* SrSnO3 [Cmcm]: N12 volume 13 Å³/atom; vs expt.: SrSnO3 (Pnma): volume = 13.13 Å³/atom (diffraction)